Calculated properties

CrNbO4 in Cmmm, orthorhombic, start: r²SCAN
functional: DFT (r²SCAN)
energy gap Eg of the r²SCAN calculation used as input to G₀W₀: 0.59 eV

BaAu2O4 in I41/a, tetragonal
functional: r²SCAN+rVV10
V/N: 15.1 Å3/atom
experimental value: volume = 15.14 Å³/atom (diffraction)